Simulation summary

Crystal	Space group	Case	lab value	Method	Remark	Result
ordered Cd0.5Zn0.5Se	P3m1	-	Cd0.5Zn0.5Se (alloy, F-43m): band gap 2.1 eV (experimental value quoted from Adachi's 2009 compilation)	B3PW91	-	theoretical minimum direct band gap 1.912 eV
Al2B4N5P	P3m1	-	-	PBE+D3(BJ)	-	volume 9 Å^3/atom
Zr3N2O3	Cmcm	+2.4% biaxial strain in the (001) plane, other dimensions held	-	PBE	-	electron band mass 0.99 mₑ
CsKSnCl6	F-43m	-	-	PBE	doubtful	harmonic average of the effective mass of holes over crystal directions 1.933 mₑ
ordered SbTe0.5Se0.5	P3m1	-	-	PBE+D3(BJ)	doubtful: the gap is so narrow that the bands may be crossed or inverted	theoretical minimum direct band gap 0.055 eV
PbGaAu4	R3	-	-	PBE+D3(BJ)	-	electronic density of states near the Fermi level (within about 0.2 eV) 0.362 states/eV per atom
Co3Rh	P2_1/m	-	-	SevenNet-l3i5 (machine-learned potential)	-	E_f 0.0 eV atom⁻¹
NbScSr2O6	I4/m	-	-	r2SCAN	doubtful	electron band mass 0.79 mₑ
Cd3S2Se	P3m1	-2% biaxial strain in the (10-10) plane	-	PBE+D3(BJ)	-	theoretical minimum direct band gap 1.000 eV
AlAuAg2	P3m1	under 2.5 GPa	-	PBEsol	-	theoretical VBM–CBM gap 0.0 eV
ZrTi2N3	P-3m1	-	-	PET-OMat-S (machine-learned potential)	-	min. optical phonon freq. at Γ (imag. as negative) 144.8 cm^-1
ordered AlSb0.75As0.25	P-43m	-	-	PBEsol	-	incompressibility 57 GPa